According to r²SCAN+D3(BJ), a sheet of Sb2SSeTe (remark: doubtful) has an electron affinity χ of 3.93 eV.

At the GFN1-xTB (tight binding) level, zinc-blende boron phosphide (F-43m, cubic) (biaxial ε_∥ = +2.4%, (001) plane) shows a calculated bandgap energy of 1.70 eV. Experimentally, unstrained BP (adamantine, F-43m) has a band gap of 2.0 eV (300 K).

At the PBEsol level, Ge3Si3N8 (C2) (+1.6% biaxial strain in the (001) plane) shows an energy difference ΔE with respect to the unstrained lattice of 7.707 meV per atom and a direction-averaged in-plane stress σ_ip (positive for tension) of 7.310 GPa.

At the r2SCAN level, MgZnO2 (C2/m, monoclinic) shows a low-frequency dielectric constant of 15.5.

At the PBEsol level, HfZrTiN3 (P3m1, trigonal) (biaxial ε_∥ = +3%, (0001) plane) shows an ε_⊥ (normal to the (0001) plane) of -2.354 %.

At the PBE level, thallium antimony telluride (R-3m, rhombohedral) shows a lowest zone-center optical phonon frequency (negative if imaginary) of 38.21 cm-1.

At the PBE+U level, CaFeB3O7 (Cmme, orthorhombic) shows a highest spin magnetic moment among all atomic sites of 4.300 μB.

According to PET-OMAD-S (machine-learned potential), 39R-silicon carbide ((0001) plane strained biaxially by +4.5%, remaining dimensions unchanged) has an energy difference ΔE with respect to the unstrained lattice of 68.74 meV per atom and a direction-averaged in-plane stress σ_ip (positive for tension) of 21.41 GPa.

According to MACE-MPA-0 (machine-learned potential), Zr4Al3C6 (P63/mmc, hexagonal) (ε = +3% along [0001], all other strain components zero) has an energy difference ΔE with respect to the unstrained lattice of 12.26 meV per atom and a σ (uniaxial, tension positive) of 10.22 GPa.

At the PBE+U level, Ba2FeNbO6 (Fm-3m) shows a formation enthalpy of -2.93 eV per atom.

At the PBE level, titanium dioxide (Pnma, orthorhombic) shows a V/N of 17.0 Å3/atom. Experimentally, TiO2 (P42/mnm) has a volume of 10.39 Å³/atom (diffraction).

At the PW91 level, a two-dimensional (2D) nanosheet of CaH2O2 (under an in-plane biaxial strain of +3%) shows an electron affinity χ of 1.32 eV.

According to PBE, TiWO5 (Amm2, orthorhombic) has a formation enthalpy of -2.43 eV per atom.

According to LDA, Cd2ZnSTe2 (Imm2, orthorhombic) has a V/N of 27.4 Å3/atom.

According to PBE, LiPt4Au2Cd (Pmmm, orthorhombic) has a bulk modulus K of 154 GPa.

According to PET-OMat-S (machine-learned potential), BVCSn (P3m1, trigonal) has a formation enthalpy of 0.25 eV per atom.

At the HSE06@PBE level, CsGaS2-mC16 (C2/c, monoclinic) (uniaxially strained by -0.5% along [010]) shows a calculated min. direct gap of 4.047 eV.

According to r2SCAN, TiS2 (P-3m1) (+1.5% biaxial strain in the (0001) plane) has a calculated bandgap energy of 0.00 eV. As measured, unstrained TiS2 (1T, P-3m1) has a band gap of 0.17 eV.

At the GFN1-xTB (tight binding) level, AlB5N6 (R3, rhombohedral) shows a m_h* (harmonic average over directions) of 1.042 m_0.

According to WC, BaCoSO (Cmcm, orthorhombic) (ε = +2.25% along [010], all other strain components zero) has a density of states within about 0.2 eV of the Fermi energy of 0.606 states/eV per atom, a DOS spin polarization near E_F of -63.66 % and a highest spin magnetic moment among all atomic sites of 2.315 μB. Experimentally, unstrained BaCoSO (orthorhombic, BaZnSO type, Cmcm) has an ordered moment of 3.017 μB (single crystal, for Co, 100 K, neutron Laue diffraction refinement).

According to HSE06, HgMnTe2 (Cm) has a net spin moment of 0.00 μ_B/atom.

According to revPBE, YZnIn (Imma, orthorhombic) has a V/N of 23.0 Å3/atom.

According to MACE-MPA-0+D3(BJ) (machine-learned potential), Ba2SeS (P4/mmm, tetragonal) (remark: without LO-TO splitting) has a highest phonon wavenumber at q = 0 (without LO–TO splitting) of 149 cm-1.

At the PBE level, CsScNb2O7 (P4/mmm, tetragonal) shows a m_h* (harmonic average over directions) of 1.355 m_0.